Crystal & Symmetry & System & measured & Theory & Remark & Result \\
\hline
VH4O2Cl2 & C2/m & neutral chlorine self-interstitial (Cl_i), 45-atom host supercell & - & LC-ωPBE & not the ground state; doubtful & calculated largest energy gap near the Fermi level 5.677 eV \\
GaIn5As4Sb2 & Pmm2 & - & - & PBE0 & - & calculated largest energy gap near the Fermi level 0.640 eV; calculated electronic gap between occupied and empty levels 0.640 eV \\
Al3Ga4InP8 & P-42m & - & - & HSE06 & - & calculated largest energy gap near the Fermi level 2.279 eV; calculated electronic gap between occupied and empty levels 2.279 eV \\
RhK4O5 & I4 & rhodium-site iron (Fe_Rh), 1/4 substitution & - & PBEsol & doubtful & calculated largest energy gap near the Fermi level 0.339 eV \\
KSe & P-62m & neutral vacant selenium site (Va_Se) (site 1 of 2), 36-atom host supercell & - & HSE06 & - & calculated largest energy gap near the Fermi level 1.772 eV; calculated electronic gap between occupied and empty levels 1.772 eV \\
FeBaS2O8 & P-3 & neutral vacant sulfur site (Va_S), 36-atom host supercell & - & HSE06 & doubtful & calculated largest energy gap near the Fermi level 1.483 eV; calculated electronic gap between occupied and empty levels 0.749 eV; cell spin magnetic moment 12 μB; highest spin magnetic moment among all atomic sites 3.492 μB \\
Hg2Cd4Se3Te3 & P3m1 & neutral tellurium self-interstitial (Te_i), 36-atom host supercell & - & HSE06 & - & calculated largest energy gap near the Fermi level 0.735 eV; calculated electronic gap between occupied and empty levels 0.735 eV \\
Ta2ZnO6 & Imm2 & oxygen-site chlorine (Cl_O) (site 2 of 3), 1/24 substitution & undoped Ta2ZnO6 (Pbcn): band gap = 4.36 eV & HSE06 & - & calculated largest energy gap near the Fermi level 4.244 eV; calculated electronic gap between occupied and empty levels 0.000 eV \\
ZrSn2Se6 & - & sheet & - & HSEsol & - & calculated largest energy gap near the Fermi level 1.028 eV; calculated electronic gap between occupied and empty levels 1.028 eV \\
AlGaAs2 & Pm & neutral vacant gallium site (Va_Ga) (site 3 of 3), 48-atom host supercell & - & HSE06 & - & calculated largest energy gap near the Fermi level 1.695 eV; calculated electronic gap between occupied and empty levels 0.000 eV \\
VCu3S3Se & R3m & - & - & PBE0 & - & calculated largest energy gap near the Fermi level 2.633 eV; calculated electronic gap between occupied and empty levels 2.633 eV \\
SiO2 & C2/c & - & SiO2 (amorphous, fused silica): band gap = 8.9 eV & r²SCANh & - & calculated largest energy gap near the Fermi level 7.363 eV; calculated electronic gap between occupied and empty levels 7.363 eV \\
Mg2Cd2SeTe3 & R3m & - & - & N12 & - & calculated largest energy gap near the Fermi level 0.728 eV; calculated electronic gap between occupied and empty levels 0.728 eV \\
H8CdCuO4Cl4 & P-1 & neutral vacant hydrogen site (Va_H) (site 3 of 4), 36-atom host supercell & - & vdW-DF-cx & - & calculated largest energy gap near the Fermi level 2.663 eV; calculated electronic gap between occupied and empty levels 0.260 eV \\
monoclinic CoGeO3 & - & - & ordered moment = 4.39 μB (single crystal, for Co, 3 K, single-crystal neutron diffraction) & HSE06 & - & calculated largest energy gap near the Fermi level 2.752 eV; calculated electronic gap between occupied and empty levels 2.752 eV; highest spin magnetic moment among all atomic sites 2.702 μB \\
Al3InP4 & R3m & neutral vacant aluminum site (Va_Al) (site 1 of 3), 32-atom host supercell & - & HISS & doubtful: the moment doesn't fit the electron count, so bands are partly filled on this k-mesh & calculated largest energy gap near the Fermi level 0.769 eV; calculated electronic gap between occupied and empty levels 0.000 eV; cell spin magnetic moment 2 μB; highest spin magnetic moment among all atomic sites 0.440 μB \\
SnCd3Se4 & I-42m & tin-site lithium (Li_Sn), 1/4 substitution & - & RS-DDH & doubtful: a missing or small moment may come from starting with too little spin, or none & calculated largest energy gap near the Fermi level 1.011 eV; cell spin magnetic moment 0.000 μB; highest spin magnetic moment among all atomic sites 0.000 μB \\
Al5In2As7 & Cm & - & - & B3PW91 & - & calculated largest energy gap near the Fermi level 2.358 eV; calculated electronic gap between occupied and empty levels 2.358 eV \\
Sn4Pb4Se3Te5 & Cm & lead-site thallium (Tl_Pb) (site 2 of 3), x_Tl = 25% & - & r2SCAN & - & calculated largest energy gap near the Fermi level 0.252 eV; calculated electronic gap between occupied and empty levels 0.000 eV \\
Cu2ZnGeTe4 & I-42m & - & - & HSE06 & doubtful & calculated largest energy gap near the Fermi level 0.402 eV \\
InAgFr2Cl6 & Fm-3m & indium-site magnesium (Mg_In), 1/4 substitution & - & HSE06 & - & calculated largest energy gap near the Fermi level 2.604 eV; calculated electronic gap between occupied and empty levels 0.000 eV; highest spin magnetic moment among all atomic sites 0.093 μB \\
CaSrPI & R3m & - & - & BLYP & - & calculated largest energy gap near the Fermi level 1.781 eV; calculated electronic gap between occupied and empty levels 1.781 eV \\
Ga5BAs6 & P1 & - & - & r²SCAN50 & - & calculated largest energy gap near the Fermi level 3.225 eV; calculated electronic gap between occupied and empty levels 3.225 eV \\
AuRb4I2Cl & P2/m & neutral vacant iodine site (Va_I) (site 2 of 2), 32-atom host supercell & - & HSE06 & - & calculated largest energy gap near the Fermi level 2.882 eV; calculated electronic gap between occupied and empty levels 0.279 eV; cell spin magnetic moment 1 μB; highest spin magnetic moment among all atomic sites 0.022 μB \\